Calculated properties

Formula & Symmetry & Case & Theory & Bulk modulus [GPa] & lab value \\
\hline
ZnGaSnSb3 & Imm2 & - & DFT-r2SCAN & 49 & - \\
HfIrCu & Cmcm & - & SevenNet-0 (machine-learned potential) & 160 & - \\
Nb3Al & P4/mmm & - & MACE-MPA-0 (machine-learned potential) & 160 & Nb3Al (Pm-3n): bulk modulus = 177 GPa (powder) \\
Co4Cu3 & I4/mmm & - & EAM (force field) & 143 & - \\
KTlCdSnTe4 & I222 & - & DFT-r2SCAN & 21 & - \\
Sc4Ag2NiAl & R-3m & - & SevenNet-0 (machine-learned potential) & 77 & - \\
Ta12NiRh3 & Fm-3 & - & PET-OMat-S (machine-learned potential) & 202 & - \\
Pd6Cu2Zn & Fmmm & - & DFT-PBEsol & 188 & - \\
Al8P3Sb5 & P3m1 & - & PET-OMAD-S (machine-learned potential) & 60 & - \\
ZrW2 & P63/mmc & on the lattice of TiW2 & SevenNet-0 (machine-learned potential) & 283 & - \\
LaLuCu2O4 & P-3m1 & - & SevenNet-l3i5 (machine-learned potential) & 106 & - \\
RbLuTe2 & P63/mmc & - & MACE-MPA-0 (machine-learned potential) & 27 & - \\